With GLLB-SC, we obtain for orthorhombic YAgSTe (No. 25) ((001) biaxial strain, ε = +1%) an orientationally averaged effective hole mass (harmonic average) of 0.634 m0.
With LDA, we obtain for tetragonal sodium lanthanum titanate (NaLaTi2O6) (No. 123) (remark: doubtful: it includes the strain energy of another functional's geometry) a ΔHf of -3.38 eV/atom.
Calculations on IrPd2NiSi4 (Pm) with PET-OMat-S (machine-learned potential) yield a volume of 14.2 Å³ per atom.
With SevenNet-l3i5 (machine-learned potential), we obtain for tetragonal InLiO (No. 123) ((001) biaxial strain, ε = -1.5%) a volume of 13.1 Å³ per atom.
Experimentally, MgZnO2 (alloy, P63mc) has a band gap of 4.5 eV (film). With PBEsol, we obtain for trigonal MgZnO2 (No. 156) ((0001) biaxial strain, ε = +1%) a theoretical minimum vertical band gap of 1.388 eV.
With LDA, we obtain for tetragonal K2CdF2I2 (No. 123) a conduction-band effective mass of 0.33 m0.
With PBEsol, we obtain for Magnéli phase V5O9 ((001) biaxial strain, ε = +0.8%) a longest V bond length in the first coordination shell of 2.117 Å and a strain component in the direction normal to (001) of -0.633 %.
Calculations on monoclinic FeCoB2 (No. 11) (+1.5% [001] uniaxial strain) with PBEsol yield a volume of 7.7 Å³ per atom.
In experiments on AlN (F-43m), the highest zone-centre phonon is 646 cm⁻¹ (film, infrared spectroscopic ellipsometry). Calculations on w-aluminum nitride (fixed GaN cell) with PBEsol (remark: without LO-TO splitting) yield a highest Γ-point phonon frequency of 650 cm^-1.
With PBEsol, we obtain for TaNbN2 (Pmm2) a ΔHf of -1.35 eV/atom.
Calculations on orthorhombic NiPdSi2 (No. 26) with LDA yield a ΔHf of -0.61 eV/atom.
Calculations on tetragonal SrCaTiO4 (No. 107) ((001) biaxial strain, ε = -2%) with RPBE yield an orientationally averaged effective hole mass (harmonic average) of 1.512 m0.
Calculations on orthorhombic NbW2Mo2 (No. 42) with PBE yield a density of states within about 0.2 eV of the Fermi energy of 0.491 states/eV per atom.
When GeO2 (P42/mnm) is measured, the volume is 9.23 Å³/atom (diffraction). Calculations on beta-quartz GeO2 (P6222) with PET-MAD-S 1.6 (machine-learned potential) yield a volume of 16.4 Å³ per atom.
Experimentally, LiInO2 (I41/amd) has a band gap of 4.0 eV (tetragonal, powder, UV-vis diffuse reflectance). Calculations on tetragonal lithium indium oxide (LiInO2) (No. 141) with RPBE yield a theoretical band gap Eg of 1.70 eV.
Experiment gives unstrained WO3 (P21/c) a volume of 13.22 Å³/atom (diffraction). Calculations on cubic tungsten(VI) oxide ((001) biaxial strain, ε = +0.8%) with r2SCAN yield a volume of 14.0 Å³ per atom.